Computed values

| formula | space group | measured | functional | average volume per atom [Å³ per atom] |
|---|---|---|---|---|
| hexagonal NiAl | P63/mmc | NiAl (Pm-3m): volume 11.96 Å³/atom (diffraction) | HSE | 13.7 |